Computed values

At the PET-OMAD-S (machine-learned potential) level, W3NbSi8 [P4/mmm, #123] shows a Hill shear modulus of 152.6 GPa, an E_Hill of 364.9 GPa, a C11 of 351.4 GPa, a C12 of 123.8 GPa, a C13 of 99.15 GPa and a C33 of 455.7 GPa.
According to GFN1-xTB (tight binding), Al5P4Sb [I-4m2] (remark: without LO-TO splitting) has a highest Γ-point phonon frequency of 426 1/cm.
At the rVV10 level, V2CAs2 [C2/m, #12] shows a density of states within about 0.4 eV of the Fermi energy of 0.658 states/eV per atom.
According to LDA, PdPt2Bi2 [R-3m, #166] (remark: doubtful: it includes the strain energy of another functional's geometry) has a formation energy of -0.20 eV atom⁻¹.
At the SevenNet-l3i5+D3(BJ) (machine-learned potential) level, GaAsSiTe [P3m1] shows a formation energy of -0.14 eV atom⁻¹.
At the LDA level, Ti4GaSiC2 [P-6m2, #187] shows a mean atomic volume of 12.7 Å³/atom.
According to MACE-MPA-0 (machine-learned potential), YInO3 [Pna21, #33] has a mean atomic volume of 13.5 Å³/atom. When YInO3 (P63cm) is measured, the volume is 13.86 Å³/atom (diffraction).
According to PET-OMAD-S (machine-learned potential), Cs2NaGaCl6 [Fm-3m, #225] has a formation energy of -1.69 eV atom⁻¹.
At the LDA level, In2SrCl2Br2 [C2/m] shows a mean atomic volume of 29.8 Å³/atom.
At the r2SCAN level, Ag2CdGeS2Se2 [Fmm2] shows a min. optical phonon freq. at Γ (imag. as negative) of 27.93 1/cm, a direction-averaged lattice contribution to the thermal conductivity at 300 K of 0.598 W/(m·K) and an average lattice thermal conductivity of the isotopically pure crystal at 300 K of 0.602 W/(m·K).
At the PBEsol level, MgPt6Si [P4/mmm, #123] shows a bulk modulus K of 237 GPa.
According to MACE-MPA-0 (machine-learned potential), Ta3Ni [Pm-3n, #223] has a Voigt-Reuss-Hill Poisson ratio ν_VRH of 0.289, a longitudinal sound velocity v_l (polycrystalline) of 4.296 km/s, an isotropic aggregate V_S of 2.340 km/s and a Debye temperature Θ_D from the average sound velocity of 307.5 K.
At the HSE06 level, RbAgO2 [Pmmm, #47] (on the lattice of KAgO2) (remark: without LO-TO splitting) shows a highest Γ-point phonon frequency of 618 1/cm.
At the PET-OMat-S (machine-learned potential) level, SrPdCd4 [P-6m2, #187] shows a Hill shear modulus of 20.58 GPa, an E_Hill of 54.43 GPa, a C11 of 72.58 GPa, a C12 of 37.13 GPa, a C13 of 37.46 GPa and a C33 of 92.39 GPa.
At the mBEEF level, scheelite-type CaWO4 shows a mean atomic volume of 13.6 Å³/atom. Experimentally, CaWO4 (I41/a) has a volume of 13.03 Å³/atom (diffraction).
According to r2SCAN, Rb2AcYTe4 [P2/m, #10] (remark: without LO-TO splitting) has a highest Γ-point phonon frequency of 154 1/cm.
According to PET-OMat-S+D3(BJ) (machine-learned potential), KSbSe2 [R-3m] has a Hill shear modulus of 21.93 GPa, an E_Hill of 55.23 GPa, a C11 of 70.85 GPa, a C12 of 18.09 GPa, a C13 of 26.32 GPa and a C33 of 60.50 GPa.
At the N12 level, KZn2BO3Cl2 [R32] shows a computed smallest valence-to-conduction band gap at the same k-point of 4.771 eV.
At the HSE06 level, GaPd2Cu [Fm-3m, #225] shows a formation energy of -0.64 eV atom⁻¹.
According to r2SCAN, NbAs2 [C2/m] (-3% biaxial strain in the (100) plane) (remark: without LO-TO splitting) has a highest Γ-point phonon frequency of 305 1/cm. In experiments on unstrained NbAs2 (monoclinic, C2/m), the highest zone-centre phonon is 300 cm⁻¹ (single crystal, 10 K, polarized Raman scattering).
At the r2SCAN level, GaAs [Cmc21] shows a mean atomic volume of 22.7 Å³/atom. When GaAs (F-43m) is measured, the volume is 22.59 Å³/atom (diffraction).
According to GW (G0W0@r2SCAN), MgO [R-3m, #166] has a computed electronic band gap of 6.77 eV. As measured, MgO (Fm-3m) has a band gap of 7.6 eV.
According to HSE06, NbZrTi2N4 [Pmm2, #25] has a computed electronic band gap of 0.00 eV.
At the RPA@r2SCAN level, SrCaTiPtO6 [I-4, #82] (remark: doubtful: the cell and its end members may not have kept one structure) shows a Sr2TiPtO6–Ca2TiPtO6 mixing energy (I4/m endmembers as reference) of 6.904 meV/atom.